{"compound": "cubic Ag2O(111) surface", "system": "8.2 Å film", "method": "PBEsol", "electron affinity [eV]": 4.56}
{"compound": "ordered Cd0.25Hg0.25Zn0.5S(010) surface", "space_group": "Cm", "system": "5.9 Å film", "method": "PBE+D3", "electron affinity [eV]": 3.96}
{"compound": "Ba2LaTaO6", "space_group": "C2/m", "system": "(010) surface, 9.2 Å film", "method": "PBEsol", "electron affinity [eV]": 2.42}
{"compound": "LaSO", "space_group": "Cmce", "system": "(110) surface, 8.1 Å film", "method": "PBE0@PBE", "electron affinity [eV]": 1.00}
{"compound": "alpha-GeSe", "system": "2D slab, 2 layers", "method": "LDA", "electron affinity [eV]": 3.71, "experiment": "GeSe (Pnma): electron affinity 4.27 eV (ionisation energy less the band gap)"}
{"compound": "HfSnO4(001) surface", "space_group": "P21/c", "system": "10.7 Å film", "method": "r2SCAN+rVV10", "electron affinity [eV]": 4.00}
{"compound": "ordered Ba0.25Sr0.75FI", "system": "2D slab", "method": "PBE0@PBE", "remark": "doubtful", "electron affinity [eV]": 1.56}
{"compound": "beta-GaSe", "space_group": "P63/mmc", "system": "2D slab, 2 layers", "method": "HSE06@PBE", "electron affinity [eV]": 3.66, "experiment": "GaSe (phase not stated): electron affinity 3.35 eV"}
{"compound": "ordered Hg0.5Zn0.5Se0.5Te0.5(11-20) surface", "space_group": "P3m1", "system": "6.4 Å film", "method": "PBEsol", "electron affinity [eV]": 3.91}
{"compound": "Si2CGe(11-20) surface", "space_group": "R3m", "system": "3.4 Å film", "method": "PBE", "electron affinity [eV]": 4.17}
{"compound": "ordered AlP0.4As0.6(11-20) surface", "space_group": "R3m", "system": "8.0 Å film", "method": "HSE06", "electron affinity [eV]": 4.04}
{"compound": "wurtzite BP(11-20) surface", "system": "8.0 Å film", "method": "LAK", "electron affinity [eV]": 4.51}
{"compound": "ordered Ga0.5Al0.5As0.5Sb0.5(11-20) surface", "space_group": "P3m1", "system": "4.2 Å film", "method": "HSE06", "electron affinity [eV]": 3.57}
{"compound": "t-Te(0001) surface", "system": "11.9 Å film", "method": "PBEsol", "electron affinity [eV]": 5.00, "experiment": "Te (hexagonal, P3121): electron affinity 4.44 eV"}
{"compound": "ordered Sn0.5Ge0.5Te(110) surface", "space_group": "P4/mmm", "system": "9.2 Å film", "method": "HSE06", "remark": "doubtful: the step to a band edge, which was taken from another method's bands, may not hold here", "electron affinity [eV]": 3.88}
{"compound": "Ga2Al2GeO8(001) surface", "space_group": "C2/m", "system": "7.6 Å film", "method": "PBEsol", "electron affinity [eV]": 5.43}
{"compound": "ordered Hg0.25Mg0.75S0.5Se0.5(11-20) surface", "space_group": "P3m1", "system": "8.3 Å film", "method": "HSE06@PBE", "electron affinity [eV]": 3.70}
{"compound": "MoSSe", "space_group": "P63mc", "system": "2D slab, 3 layers", "method": "optB88-vdW", "remark": "doubtful", "electron affinity [eV]": 3.87}
{"compound": "Ge3Si3P4As2", "space_group": "Cm", "system": "sheet, 1 layer", "method": "r2SCAN+D3(BJ)", "remark": "doubtful", "electron affinity [eV]": 3.86}
{"compound": "rock-salt AgCl(001) surface", "space_group": "Fm-3m", "system": "21.8 Å film", "method": "LDA", "electron affinity [eV]": 5.07, "experiment": "AgCl (Fm-3m): electron affinity 3 eV"}
{"compound": "Hg6SeTe5(010) surface", "space_group": "Cm", "system": "13.7 Å film", "method": "LDA", "electron affinity [eV]": 4.88}
{"compound": "In3P2As", "space_group": "I-4m2", "system": "(100) surface, 8.5 Å film", "method": "PBEsol+D3", "electron affinity [eV]": 3.99}
{"compound": "ZnPS3", "space_group": "C2/m", "system": "2D slab, 1 layer", "method": "PBE+D3(BJ)", "electron affinity [eV]": 3.73}
{"compound": "ordered Mg0.5Zn0.5Se(11-20) surface", "space_group": "R3m", "system": "4.1 Å film", "method": "RPBE", "electron affinity [eV]": 3.16}